DFT results

Ca2Zr7O16 (space group R-3), at 600 K by r2SCAN → median heat-carrier MFP 13 nm, median group velocity of heat-carrying phonons 3.9 km/s, median lifetime of heat-carrying phonons 2.6 ps
O₂RbSc (space group P6₃/mmc, hexagonal) by r2SCAN → average on-site force constant of Rb 79 N/m, average on-site force constant of Sc 222 N/m, average on-site force constant of O 144 N/m
Ag2GaAlS4 (space group I-4), at 300 K by r2SCAN → third- to second-order force ratio F3/F2 in percent at classical thermal displacements 21, percentage of the inverse lifetime of heat-carrying phonons due to four-phonon collisions 33, percentage of lattice thermal conductivity from wave-like tunnelling 13
NaZn(CO₃)(OH) (space group Pc, monoclinic) by r2SCAN → second-order elastic constant C11 96.9 GPa, second-order elastic constant C12 40.5 GPa, second-order elastic constant C13 32.1 GPa, second-order elastic constant C22 85.9 GPa, second-order elastic constant C23 45.1 GPa, second-order elastic constant C33 103 GPa
perovskite calcium manganese oxide (space group Pnma, orthorhombic) by r²SCAN+U → RMS atomic displacement (O, a axis, 298 K) 0.076 Å, root mean square displacement (RMSD) of O along the crystallographic b axis at 298 K 0.074 Å, root mean square atomic displacement (O, ∥ c, 298 K) 0.072 Å
GaIY (space group P-3m1, trigonal), hole carriers by HSE06 + spin-orbit coupling → maximum power factor per unit relaxation time (PF/τ) at 300 K 0.74 ×10¹⁰ W/(m K² s), maximum power factor per unit relaxation time (PF/τ) at 600 K 1.9 ×10¹⁰ W/(m K² s), maximum power factor per unit relaxation time (PF/τ) at 900 K 1.1 ×10¹⁰ W/(m K² s)
BKMgO₃ (space group P2₁3, cubic) by r2SCAN → average volume per atom 13.2 Å3/atom [experiment: volume 13.30 Å³/atom (295 K, diffraction)]
Na3Gd(BO3)2 (space group P21/c) by r2SCAN → average vibrational frequency of the sodium atoms 194 cm^-1, average vibrational frequency of the gadolinium atoms 139 cm^-1, average vibrational frequency of the boron atoms 902 cm^-1, average vibrational frequency of the oxygen atoms 458 cm^-1
Cu₂HgSSnTe₃ (space group Cm, monoclinic), electrons in the conduction band by HSE06 + spin-orbit coupling → maximum power factor per unit relaxation time (PF/τ) at 300 K 2.2 ×10¹⁰ W/(m K² s), maximum power factor per unit relaxation time (PF/τ) at 600 K 7.8 ×10¹⁰ W/(m K² s), maximum power factor per unit relaxation time (PF/τ) at 900 K 16 ×10¹⁰ W/(m K² s)
CaO₁₂S₃Ti (space group R3c, rhombohedral), hole carriers by r²SCAN + spin-orbit coupling (remark: The holes are so heavy that they may hop rather than move in bands, which the calculation assumes) → maximum power factor per unit relaxation time (PF/τ) at 300 K 6.5 ×10¹⁰ W/(m K² s), maximum power factor per unit relaxation time (PF/τ) at 600 K 5.3 ×10¹⁰ W/(m K² s), maximum power factor per unit relaxation time (PF/τ) at 900 K 4.8 ×10¹⁰ W/(m K² s)
AsInSeSn (space group P3m1, trigonal) by r²SCAN+rVV10 and r²SCAN → average electronic dielectric constant 11.10
BaNb2O4 (space group Pbcm) by r2SCAN → average volume per atom 14.3 Å3/atom